DFT results

orthorhombic HfW₂N₄ in Pnnm
functional: DFT-r2SCAN
modulus of rigidity: 191 GPa
E-modulus: 466 GPa

Zr6InSb in Pm-3
functional: DFT-r2SCAN
modulus of rigidity: 48 GPa
E-modulus: 124 GPa

triclinic FeVO₄ (ferric vanadate) in P1̄
functional: r2SCAN+U
modulus of rigidity: 69 GPa
E-modulus: 180 GPa

Li4ZnGa2 in R-3m
functional: DFT-r2SCAN
modulus of rigidity: 36 GPa
E-modulus: 84 GPa

cubic Nd₂Ge₂O₇ (neodymium pyrogermanate) in Fd3̄m
functional: DFT-r2SCAN
modulus of rigidity: 107 GPa
E-modulus: 273 GPa

orthorhombic AgBi₈Cu₇O₈Se₂S₆ in Pmm2
functional: r2SCAN+rVV10
modulus of rigidity: 37 GPa
E-modulus: 98 GPa

monoclinic HfGeS₄ in C2/m
functional: DFT-r2SCAN
modulus of rigidity: 13 GPa
E-modulus: 32 GPa

monoclinic Cu₅ZnGe₆O₁₈ in P2/m
functional: DFT-r2SCAN
modulus of rigidity: 29 GPa
E-modulus: 72 GPa

cubic ErNbRu₂ in Fm3̄m
functional: DFT-r2SCAN
modulus of rigidity: 76 GPa
E-modulus: 201 GPa

monoclinic Nb₂S₃I₄ in C2
functional: r2SCAN+D4
modulus of rigidity: 6 GPa
E-modulus: 14 GPa

LuAG garnet
functional: DFT-r2SCAN
modulus of rigidity: 116 GPa
E-modulus: 291 GPa
measured: shear modulus = 115 GPa (single crystal, from single-crystal elastic constants), Young's modulus = 287 GPa (single crystal, from single-crystal elastic constants)

rhombohedral LiSr₆Al₆TaO₁₈ in R3̄
functional: DFT-r2SCAN
modulus of rigidity: 32 GPa
E-modulus: 83 GPa

tetragonal HfZnAl₂ in P4/mmm
functional: DFT-PBEsol
modulus of rigidity: 84 GPa
E-modulus: 202 GPa

stibioclaudetite (SbAsO₃)
functional: r2SCAN+D4
modulus of rigidity: 18 GPa
E-modulus: 42 GPa

tetragonal Zn₃GeP₂Se₂ in I4̄2d
functional: r2SCAN+rVV10
modulus of rigidity: 40 GPa
E-modulus: 103 GPa

monoclinic ReIrSi₂ in P2₁
functional: DFT-r2SCAN
modulus of rigidity: 80 GPa
E-modulus: 213 GPa